First-principles data

The neutral C_i defect in As1 Co1 Li1 (P4/nmm) (24-atom cell, from the pure elements) was studied in MACE-MPA-0 (machine-learned potential), where its E_f equals 1.99 eV. Within GGA-PBEsol, chalcopyrite silver indium selenide(110) surface (I-42d) (6.4 Å film) is found to have an IP of 5.63 eV. Within GGA-PBEsol, WMoN2 (Pmm2) is found to have a density of states within about 0.4 eV of the Fermi energy of 0.519 states/eV per atom. ordered Nb0.5Ta0.5Mo(110) surface (Fm-3m) (6.8 Å film) was studied in GGA-PBEsol, where its surface energy per unit area equals 3.01 J m⁻². V substituting for W (site 2 of 4) in W2S3Se (P3m1) (25% V) was studied in PBE+D3(BJ) (remark: doubtful: the moment doesn't fit the electron count, so bands are partly filled on this k-mesh), where its cell spin magnetic moment equals 0.820 μ_B and its maximum local spin moment equals 0.756 μ_B. Al substituting for Ga (site 5 of 6) in Ga3As2Bi (P1) (1 in 12) was studied in GGA-PBE (remark: doubtful), where its energy of substitution equals -0.06 eV. Within BLYP, O3-NaScO2 is found to have a calculated max. energy gap near EF of 4.023 eV and a calculated HOMO-LUMO energy gap ΔEHL of 4.023 eV. face-centered cubic palladium was studied in EAM (force field), where its cell volume per atom equals 14.7 Å³ per atom. Experimentally, it has a volume of 14.71 Å³/atom (diffraction). The O_P defect (next to 3 Al and 1 Ga) in ordered Ga0.5Al0.5P (P3m1) (1 in 18) was studied in LDA (remark: doubtful: it includes the strain energy of another functional's geometry), where its energy of substitution equals -1.98 eV. Within r²SCAN, R8 silicon(11-20) surface (16.4 Å film, hydrogen-capped) is found to have a surface energy referenced to the bulk and molecular H2 of 0.065 J m⁻². Within WC, Tm1 Zn1 (Pm-3m) is found to have a density of states within about 0.2 eV of the Fermi energy of 3.562 states/eV per atom, a Fermi velocity averaged over the Fermi surface of 0.879 10⁵ m/s, an electron spin polarization in an energy window around EF of -84.94 % and a maximum local spin moment of 1.325 μ_B. Within HSE06@PBE, α-magnesium hydride(100) surface (6.8 Å film) is found to have an electron affinity χ of 2.38 eV. Within GGA-PBEsol, the (010) surface of ZrWSi (Ima2) (12.5 Å film) is found to have a density of states within about 0.2 eV of the Fermi energy of 0.789 states/eV per atom. A neutral Re interstitial in MoReS3Te (P3m1) (24-atom cell) was studied in GGA-PBEsol, where its density of states within about 0.4 eV of the Fermi energy equals 0.247 states/eV per atom. Within HSE06, C1 S1 Si1 Zn1(11-20) surface (R3m) (9.9 Å film) is found to have a calculated minimum direct band gap of 2.097 eV. Within r²SCAN, ordered Zr0.2Ti0.8N(100) surface (C2/m) (8.8 Å film) is found to have a density of states within about 0.2 eV of the Fermi energy of 0.395 states/eV per atom. Within LDA, ordered YSc2Al0.5Ga0.5N4 (P1) is found to have a hole eff. mass (directional harmonic avg.) of 0.505 m₀. Within GGA-PBEsol, a neutral H interstitial in RbMgHBr2 (Pmmm) (30-atom cell) is found to have a maximum displacement of a host atom from its unrelaxed position of 0.425 angstrom. chalcopyrite lithium indium diselenide(110) surface (8.4 Å film) was studied in HSE06@PBE, where its IP equals 6.63 eV. Within r2SCAN+D3(BJ), a freestanding sheet of Sb2 Se1 Te2 (R3m) (2 layers) (remark: doubtful) is found to have an IP of 4.48 eV. Within RPBE, Ir1 La1 Si3(100) surface (I4mm) (8.6 Å film) is found to have a work function of 4.01 eV. Within GGA-PBEsol, ordered Cd0.5Zn0.5O(100) surface (Pmn2_1) (5.1 Å film) is found to have an IP of 5.81 eV. Within mBJ, ordered CdS0.5Se0.5 (P3m1) is found to have a calculated max. energy gap near EF of 2.085 eV and a calculated HOMO-LUMO energy gap ΔEHL of 2.085 eV. The neutral Ga_i defect in ordered In0.25Ga0.75As0.5Sb0.5 (Pm) (32-atom cell) was studied in PBE+D3(BJ), where its density of states within about 0.4 eV of the Fermi energy equals 0.115 states/eV per atom.